Calculations on Y(OH)2Cl (P2_1/m) with HSE06 yield a computed E_gap of 6.20 eV. Calculations on V9Ni2Si (P-3c1) with r2SCAN yield a computed E_gap of 0.00 eV. Calculations on Mn2Pd (I4/mmm) with r2SCAN+rVV10 yield a computed E_gap of 0.00 eV. With r2SCAN, we obtain for MnFeCo2Al3 (I4mm) a computed E_gap of 0.00 eV. Calculations on Sr2NbMoO6 (P4/mcc) with HSE06 yield a computed E_gap of 1.23 eV. With r2SCAN, we obtain for Ba2Sc2Te5 (Immm) a computed E_gap of 0.64 eV. With HSE06, we obtain for Ag2CdSiS4 (I-42m) a computed E_gap of 2.15 eV. As measured, Ag2CdSiS4 (Pmn21) has a band gap of 2.56 eV (powder, diffuse reflectance). Calculations on MnSnVO6 (P2_1) with r2SCAN+U+rVV10 yield a computed E_gap of 1.01 eV. With r2SCAN, we obtain for Sc4ZrN2 (P3m1) a computed E_gap of 0.00 eV. With r2SCAN+U, we obtain for TiTcO4 (P-42_1m) a computed E_gap of 0.37 eV. Calculations on Ca2RuIn (Fm-3m) with r2SCAN yield a computed E_gap of 0.00 eV. Calculations on PtSiO4 (P2_1/c) with r2SCAN yield a computed E_gap of 1.76 eV. Calculations on Sr3Sc3Sb4 (P4/m) with r2SCAN yield a computed E_gap of 0.00 eV. Calculations on YIn3O6 (P1) with r2SCAN yield a computed E_gap of 2.15 eV. Calculations on BaZrO2 (P4/mmm) with r2SCAN yield a computed E_gap of 0.00 eV. With r2SCAN+U, we obtain for Cu2Cr2GeO6 (C2/m) a computed E_gap of 2.48 eV. With r2SCAN, we obtain for LiBe3AlC2H2 (P63mc) a computed E_gap of 1.59 eV. Calculations on LiAg2Cl3 (P-3m1) with r2SCAN yield a computed E_gap of 2.34 eV. Calculations on YbS2 (Pa-3) with HSE06 yield a computed E_gap of 1.77 eV. With HSE06, we obtain for Cs3NiO2 (P42/mnm) a computed E_gap of 2.35 eV. Calculations on Sr3ZnTcO6 (R-3c) with HSE06 yield a computed E_gap of 3.34 eV. Calculations on LaCu5Si (P3) (NM calculation) with r2SCAN yield a computed E_gap of 0.00 eV. Calculations on Sr3Al5P (P2_1/m) with r2SCAN yield a computed E_gap of 0.00 eV. Calculations on TiWO4 (P2_1/m) with r2SCAN yield a computed E_gap of 1.21 eV. Calculations on Cu5MnSc6O13 (P-6m2) with r2SCAN+U yield a computed E_gap of 0.75 eV. Calculations on Pt2TeSe4 (Pm) with r2SCAN+rVV10 yield a computed E_gap of 0.00 eV. Calculations on Hf3N4 (Pnma) with r2SCAN yield a computed E_gap of 0.37 eV. When Hf3N4 (I-43d) is measured, the band gap is 2.05 eV (soft X-ray absorption and emission spectroscopy). Calculations on ZnAlGeN3 (P2_1) with r2SCAN yield a computed E_gap of 2.70 eV. With r2SCANh, we obtain for V2MoO6 (P4_2/mnm) a computed E_gap of 1.08 eV. Calculations on Sr4Sb2Te (I-42d) with HSE06 yield a computed E_gap of 1.98 eV. Calculations on NiHfTe4 (Pmn2_1) with r2SCAN+rVV10 yield a computed E_gap of 0.00 eV. With r2SCAN, we obtain for Ca3MoO5 (P-1) a computed E_gap of 0.33 eV.